r2SCAN meta-GGA run on MgSnZn₂O₄ [C2/m], under 4 GPa finished: a-axis lattice constant = 10.05 Å, unit cell dimension b = 3.018 Å, unit cell dimension c = 6.053 Å, crystal density = 6.173 g/cm³, mean nearest-neighbour (NN) spacing = 2.105 Å, shortest Mg–neighbor distance in the first coordination shell = 2.104 Å
DFT (PBE) run on thiospinel CuRh₂S₄ (remark: doubtful) finished: a-axis lattice constant = 9.898 Å [experiment: a = 9.791 Å (diffraction)]
DFT-LDA run on alpha-quartz germanium oxide finished: a-axis lattice constant = 4.877 Å, unit cell dimension c = 5.641 Å, crystal density = 4.486 g/cm³ [experiment: a = 4.97, c = 5.65 Å (low-quartz structure, hexagonal), density = 4.228 g/cm³ (hexagonal, α-quartz type)]
r2SCAN meta-GGA run on CSi9 [I-4] finished: a-axis lattice constant = 8.221 Å, unit cell dimension c = 5.223 Å, crystal density = 2.491 g/cm³, mean nearest-neighbour (NN) spacing = 2.134 Å